Calculated properties

formula  space group  system  method  remark  result  expt.
trigonal InBP2  P3m1  -  PBEsol  -  energy of formation 0.14 eV/atom  -
LaAu2Si2  I4/mmm  -  PBE  -  volume 19.8 Å³/atom  volume = 19.15 Å³/atom (diffraction)
monoclinic In2Ga2Al2SbAs5  C2  -  PBEsol  doubtful: the gap is so narrow that the bands may be inverted  mean electron mass 0.03 m_e  -
rhombohedral HfZrCN  R3m  substitutional P impurity at the C site, 1 of 7 replaced  PBEsol  doubtful: it includes the strain energy of another functional's geometry  substitution energy 1.12 eV  -
monoclinic TiVTe4  P2/m  free-standing 2D crystal, layer number N = 1  LDA (VWN)  -  density of states within about 0.2 eV of the Fermi level 0.696 states/eV per atom; spin polarisation near the Fermi level 26.49 %; largest spin moment on one atom 0.917 μB  -
Cd4SeS3  P-43m  -  PBE  -  calculated band gap 0.83 eV  -
rhombohedral Zr2BC  R-3m  -  PBE  -  energy of formation -0.66 eV/atom  -
tetragonal ScCo2Si2(100) surface  I4/mmm  7.5 Å thin film  PBEsol  -  mean distance to the nearest neighbour 2.335 Å; distance between the film's outermost nuclei 5.883 Å; shortest distance between two atoms 2.201 Å  -
monoclinic ZrTi2SnTe8  P2/m  free-standing 2D crystal, layer number N = 1  LDA  -  density of states within about 0.2 eV of the Fermi level 0.455 states/eV per atom  -
trigonal TaMoSe3Te  P3m1  -  r2SCAN+rVV10  doubtful  density of states within about 0.4 eV of the Fermi level 0.405 states/eV per atom  -
SnGe2SeTe2  P3m1  (11-20) surface, 8.3 Å film  PBE  doubtful: it includes the strain energy of another functional's geometry  surface energy 0.19 J/m2  -
rhombohedral Ti3NbN4(11-20) surface  R-3m  6.0 Å thin film  PET-OMat-S (machine-learned potential)  -  surface energy 2.41 J/m2  -
diamond-cubic Ge  Fd-3m  (111) surface, 16.6 Å film, hydrogen-capped  HSE06  -  electron affinity 3.90 eV  -
rhombohedral InGaS3  R3c  -  PBE+D3(BJ)  -  mean electron mass 0.07 m_e  -
SnSi2GeO8  C2  -  SevenNet-l3i5 (machine-learned potential)  -  bulk modulus 14 GPa  -
Ti2Ag  -  slab cut parallel to the (001) plane, ~12 Å thick  PBE  -  density of states within about 0.2 eV of the Fermi level 1.560 states/eV per atom  -
monoclinic Ta2WPtSiGe3  Pm  -  PET-OMat-S (machine-learned potential)  -  shear modulus (Hill average) 28.08 GPa; Young's modulus (Hill average) 79.70 GPa; highest zone-centre vibration of the computed cell 386.8 cm⁻¹  -
wurtzite AlN  P63mc  (11-20) surface, 9.4 Å film  r2SCAN  -  electron affinity 2.59 eV  AlN (wurtzite, P63mc): electron affinity = 1.9 eV (298 K)
Ag2CO3  P21/m  -  HSE06@PBE  -  calculated smallest direct gap 2.595 eV  -
tetragonal ZrOSe  P4/nmm  -  r2SCAN  -  lattice constant a 3.675 Å; lattice constant c 6.676 Å  -
2H-WTe2  -  free-standing 2D crystal, 2L  HSE06@PBE  -  calculated band gap 1.34 eV  WTe2 (1T' monolayer, Pmn21): band gap = 0.06 eV (monolayer, film, doped, ARPES)
triclinic ordered InP0.5As0.5  P1  substitutional Pb impurity at the In site (site 2 of 6), 1 of 12 replaced  PBEsol  -  calculated gap between filled and empty levels 0.000 eV  -
cubic PdPt3  Pm-3m  -  LDA (VWN)  -  density of states within about 0.2 eV of the Fermi level 1.835 states/eV per atom; mean Fermi velocity 3.091 10⁵ m/s  -
trigonal NbSnS3Se  P3m1  substitutional W impurity at the Nb site, 1 of 4 replaced  PBE+D3(BJ)  -  density of states within about 0.4 eV of the Fermi level 0.318 states/eV per atom  -
rhombohedral ordered CrCl1.5Br1.5  R3  -  rev-vdW-DF2  doubtful  mean electron mass 2.32 m_e  -
cubic TiCo2Mn  Fm-3m  neutral Ti antisite on the Mn site, 32-atom simulation cell, with respect to the elemental phases  PET-OMat-S (machine-learned potential)  -  defect formation energy -0.46 eV  -
monoclinic InGaAlN3  Cm  -  PET-OMat-S+D3(BJ) (machine-learned potential)  -  volume 12.4 Å³/atom  -
monoclinic SnSi5C6  Cm  -  r2SCAN  -  mean electron mass 0.30 m_e  -
tetragonal VMnN(110) surface  I41md  7.0 Å thin film  PET-OMat-S (machine-learned potential)  -  surface energy 2.08 J/m2  -
HfTiO4  I-4m2  Zr substituting for Hf, 1 in 5  PBEsol  -  lattice constant a 3.880 Å; lattice constant c 10.05 Å; mean distance from the doped site to its 6 nearest neighbours 2.072 Å; change in volume per atom 0.342 %  -
triclinic HfWO4(100) surface  P-1  10.0 Å thin film  LDA  -  ionization energy 3.65 eV  -
trigonal ordered Sn0.25Ge0.75  P-3m1  substitutional Sb impurity at the Ge site (site 2 of 3), 1 of 24 replaced  r2SCAN+D3(BJ)-ATM  doubtful: it includes the strain energy of another functional's geometry  substitution energy 0.51 eV  -